Computed values

ordered Hf₀.₂₅Zr₀.₇₅O₂ (I4̄2m) by DFT (PBEsol) -> volume 11.0 Å³/atom
YAgRb₂F₆ (Fm3̄m) by PET-MAD-S 1.6 (machine-learned potential) -> volume 18.9 Å³/atom
GaFe₄Sc₅ (P4/mmm) by vdW-DF2 -> volume 16.9 Å³/atom
C₂H₆N₁₀O₂ (P1̄) by HSE06+D3 -> volume 9.0 Å³/atom [measured: volume = 8.77 Å³/atom (298 K, diffraction)]
MnTa₅ (Cmmm), -3% biaxial strain in the (001) plane by DFT (PBEsol) -> volume 16.0 Å³/atom
dipotassium peroxide (KO) (Cmce), -0.75% uniaxial strain along [100] by DFT (PBEsol) -> volume 18.5 Å³/atom [measured: unstrained KO (Cmce): volume = 19.10 Å³/atom (diffraction)]
Cu4InSn2Sb (Pmm2) by DFT (r2SCAN) -> volume 18.2 Å³/atom
Ru₄Zr₂HfGe₂Si₂ (Immm) by HSEsol -> volume 15.5 Å³/atom
AuTa₄ (Fmmm), +0.8% biaxial strain in the (001) plane by DFT (PBEsol) -> volume 17.6 Å³/atom
AISe (AgInSe₂) (R3m), Pm order with 50% unlike pairs by DFT (PBEsol) -> volume 27.5 Å³/atom [measured: AgInSe2 (I-42d): volume = 27.27 Å³/atom (diffraction)]
CrNb₃N₄ (R3̄m) by DFT (PBEsol) -> volume 10.0 Å³/atom
CoMn₄Nb (F4̄3m) by GAM (remark: doubtful) -> volume 13.4 Å³/atom